Within r²SCAN, Pb₂TeO₅ (C2/c, #15) is found to have a volume of 15 Å3/atom. In experiments on it, the volume is 14.66 Å³/atom (diffraction).

Within r²SCAN, Zr₅Ge₄(110) surface (P4₁2₁2, #92) is found to have a hydrogen adsorption energy calculated with the r²SCAN functional of -1.32 eV.